DFT results

Crystal  Space group  Case  Method  Result  experimental value
Nb3AlC2  P63/mmc  -1.5% uniaxial strain along [0001]  DFT (PBEsol)  a 3.110 Å; cell parameter along the c axis 18.77 Å; density ρ 6.966 g/cm3; average nearest-neighbour interatomic distance 2.281 Å; shortest C–X distance (X in the first shell) 2.160 Å; longest C–X distance (X = first-shell neighbor) 2.219 Å  -
I₄MnPb  R-3m, no. 166  -  PBE+D3(BJ)  a 4.261 Å; cell parameter along the c axis 41.83 Å; density ρ 5.830 g/cm3; average nearest-neighbour interatomic distance 3.065 Å; shortest Pb–X distance (X in the first shell) 3.204 Å; longest Pb–X distance (X = first-shell neighbor) 3.204 Å  -
Ba2BiTaO6  Amm2  -  DFT (PBE)  a 8.395 Å; b lattice parameter 6.402 Å; cell parameter along the c axis 6.534 Å; density ρ 7.193 g/cm3; average nearest-neighbour interatomic distance 2.170 Å  -
HfMo₃WZr  R3m, no. 160  under biaxial strain of +3% in the (0001) plane  DFT (PBEsol)  a 5.467 Å; cell parameter along the c axis 12.72 Å; density ρ 11.22 g/cm3; average nearest-neighbour interatomic distance 2.788 Å; shortest Hf–X distance (X in the first shell) 3.078 Å; longest Hf–X distance (X = first-shell neighbor) 3.325 Å  -
Si₄TiZr  F222, no. 22  under biaxial strain of +0.8% in the (010) plane  DFT (r2SCAN)  a 4.990 Å; b lattice parameter 8.475 Å; cell parameter along the c axis 8.844 Å; density ρ 4.465 g/cm3; average nearest-neighbour interatomic distance 2.616 Å; shortest Si–X distance (X in the first shell) 2.594 Å  -
FeSe  P63/mmc  no spin  DFT (PBEsol)  a 3.516 Å; cell parameter along the c axis 5.142 Å; density ρ 8.135 g/cm3; average nearest-neighbour interatomic distance 2.403 Å  FeSe (NiAs type, P63/mmc): a = 3.62, c = 5.92 Å (298 K); FeSe (hexagonal, P63/mmc): density = 6.7 g/cm³ (298 K)
NbO₁₀TaV₂  Pm, no. 6  -  DFT (PBE)  a 4.018 Å; b lattice parameter 3.743 Å; cell parameter along the c axis 12.47 Å; density ρ 4.744 g/cm3; average nearest-neighbour interatomic distance 1.784 Å; lattice angle β of the conventional cell 90.01 deg  -
Bi₅CoDy₃  P6₃/mcm, no. 193  -  DFT (PBE)  a 9.252 Å; cell parameter along the c axis 6.565 Å  -
Co₁₆Cr₆Ge₇  Fm-3m, no. 225  -  DFT (PBE)  a 11.30 Å  -
SiSn  Cm, no. 8  -  DFT (PBEsol)  a 13.98 Å; b lattice parameter 4.195 Å; cell parameter along the c axis 5.998 Å; density ρ 4.584 g/cm3; average nearest-neighbour interatomic distance 2.484 Å; lattice angle β of the conventional cell 114.9 deg  -
Ru9Pt  P-6m2  -  DFT (r2SCAN)  a 2.711 Å; cell parameter along the c axis 21.49 Å; density ρ 13.40 g/cm3; average nearest-neighbour interatomic distance 2.627 Å; shortest Ru–X distance (X in the first shell) 2.591 Å; longest Ru–X distance (X = first-shell neighbor) 2.776 Å  -
Mg₃Sr  P6₃/mmc, no. 194  under biaxial strain of +2.25% in the (0001) plane  DFT (r2SCAN)  a 7.413 Å; cell parameter along the c axis 5.227 Å; density ρ 2.143 g/cm3; average nearest-neighbour interatomic distance 3.290 Å; shortest Mg–X distance (X in the first shell) 3.196 Å; longest Mg–X distance (X = first-shell neighbor) 4.217 Å  -
A15 V3Si  Pm-3n  -  DFT (PBE)  a 4.702 Å; density ρ 5.778 g/cm3; average nearest-neighbour interatomic distance 2.421 Å; shortest V–X distance (X in the first shell) 2.351 Å; longest V–X distance (X = first-shell neighbor) 2.880 Å  a = 4.712 Å, density = 5.7 g/cm³ (A15)
GeO₄Si  Cmmm, no. 65  +2% axial strain in the [100] direction  DFT (PBE)  a 6.249 Å; b lattice parameter 6.219 Å; cell parameter along the c axis 2.782 Å; density ρ 5.061 g/cm3; average nearest-neighbour interatomic distance 1.834 Å; shortest O–X distance (X in the first shell) 1.800 Å  -
HfS₅SeZr₂  P3m1, no. 156  -  PBE+D3(BJ)  a 3.640 Å; cell parameter along the c axis 17.36 Å; density ρ 5.003 g/cm3; average nearest-neighbour interatomic distance 2.564 Å; shortest Hf–X distance (X in the first shell) 2.544 Å; longest Hf–X distance (X = first-shell neighbor) 2.545 Å  -
Hf₂W  Cmmm, no. 65  +2.4% axial strain in the [010] direction  DFT (PBEsol)  a 3.257 Å; b lattice parameter 14.74 Å; cell parameter along the c axis 4.785 Å; density ρ 15.63 g/cm3; average nearest-neighbour interatomic distance 2.810 Å; shortest W–X distance (X in the first shell) 2.637 Å  -
CuPt-ordered AsGa₂P  -  R3m ordering, 50% unlike pairs  DFT (PBE)  a 3.992 Å; cell parameter along the c axis 38.78 Å; density ρ 4.567 g/cm3; average nearest-neighbour interatomic distance 2.411 Å  -
InS  P-6m2, no. 187  -  r²SCAN+D3(BJ)  a 3.872 Å; cell parameter along the c axis 16.27 Å; density ρ 4.620 g/cm3; average nearest-neighbour interatomic distance 2.521 Å; closest interatomic contact involving indium 2.520 Å  InS (Pnnm): density = 5.18 g/cm³
Al₈Mn₄Y  I4/mmm, no. 139  -  DFT (PBE)  a 8.833 Å; cell parameter along the c axis 5.031 Å  a = 8.86, c = 5.12 Å (tetragonal I4/mmm, powder XRD)
Co₃NiSi₈  R-3m, no. 166  under biaxial strain of +2% in the (0001) plane  DFT (PBE)  a 3.870 Å; cell parameter along the c axis 36.76 Å; density ρ 4.809 g/cm3; average nearest-neighbour interatomic distance 2.310 Å; shortest Si–X distance (X in the first shell) 2.277 Å; longest Si–X distance (X = first-shell neighbor) 2.750 Å  -
Ba₂HfSe₆Zr  P-3m1, no. 164  -  DFT (PBE)  a 7.228 Å; cell parameter along the c axis 6.410 Å; density ρ 5.831 g/cm3; average nearest-neighbour interatomic distance 2.867 Å  -
LaNi2Zn  P63/mmc  -  DFT (PBE)  a 5.272 Å; cell parameter along the c axis 16.47 Å  -
LuO₃Y  R32, no. 155  under biaxial strain of -2% in the (11-20) plane  DFT (PBE)  a 5.684 Å; cell parameter along the c axis 14.80 Å; density ρ 7.370 g/cm3; average nearest-neighbour interatomic distance 2.202 Å; shortest O–X distance (X in the first shell) 2.193 Å; longest O–X distance (X = first-shell neighbor) 2.366 Å  -
HfO₈Ti₃  Cmmm, no. 65  under biaxial strain of -3% in the (100) plane  DFT (r2SCAN)  a 6.639 Å; b lattice parameter 6.404 Å; cell parameter along the c axis 5.879 Å; density ρ 5.980 g/cm3; average nearest-neighbour interatomic distance 1.933 Å; shortest Ti–X distance (X in the first shell) 1.917 Å  -
Ge₂N₈SiSn₃  Pm, no. 6  under biaxial strain of -1% in the (001) plane  DFT (r2SCAN)  a 8.283 Å; b lattice parameter 3.184 Å; cell parameter along the c axis 8.481 Å; density ρ 5.454 g/cm3; average nearest-neighbour interatomic distance 1.857 Å; shortest N–X distance (X in the first shell) 1.728 Å  -
GeSi3O8  C2/m  +2% uniaxial strain along [001]  DFT (LDA)  a 8.346 Å; b lattice parameter 5.433 Å; cell parameter along the c axis 4.306 Å; density ρ 4.846 g/cm3; average nearest-neighbour interatomic distance 1.771 Å; shortest Si–X distance (X in the first shell) 1.755 Å  -
Ba₂NbO₆Ti  P4/mmm, no. 123  under biaxial strain of -2% in the (110) plane  DFT (PBEsol)  a 4.026 Å; cell parameter along the c axis 7.905 Å; density ρ 6.631 g/cm3; average nearest-neighbour interatomic distance 2.148 Å; shortest Ti–X distance (X in the first shell) 1.967 Å; longest Ti–X distance (X = first-shell neighbor) 2.013 Å  -
MoSe₂Te₂W  Cm, no. 8  +1.2% axial strain in the [010] direction  rev-vdW-DF2  a 27.99 Å; b lattice parameter 3.458 Å; cell parameter along the c axis 5.886 Å; density ρ 8.260 g/cm3; average nearest-neighbour interatomic distance 2.605 Å; shortest Mo–X distance (X in the first shell) 2.540 Å  -
Ca7La  P-6m2  -  DFT (r2SCAN)  a 7.841 Å; cell parameter along the c axis 6.402 Å; density ρ 2.043 g/cm3; average nearest-neighbour interatomic distance 3.891 Å; shortest La–X distance (X in the first shell) 3.898 Å; longest La–X distance (X = first-shell neighbor) 3.921 Å  -
NbSe₄W  -  two-dimensional structure  DFT (PBEsol)  a 3.354 Å; b lattice parameter 5.804 Å; average nearest-neighbour interatomic distance 2.536 Å; distance between the outermost atomic planes 3.405 Å  -
Ge₃Sn  P6₃mc, no. 186  -  DFT (PBEsol)  a 4.158 Å; cell parameter along the c axis 13.71 Å; density ρ 5.447 g/cm3; average nearest-neighbour interatomic distance 2.515 Å  -
HfO₄Sn  Cmmm, no. 65  -1% axial strain in the [010] direction  DFT (PBE)  a 6.840 Å; b lattice parameter 6.829 Å; cell parameter along the c axis 3.233 Å; density ρ 7.943 g/cm3; average nearest-neighbour interatomic distance 2.087 Å; shortest O–X distance (X in the first shell) 2.084 Å  -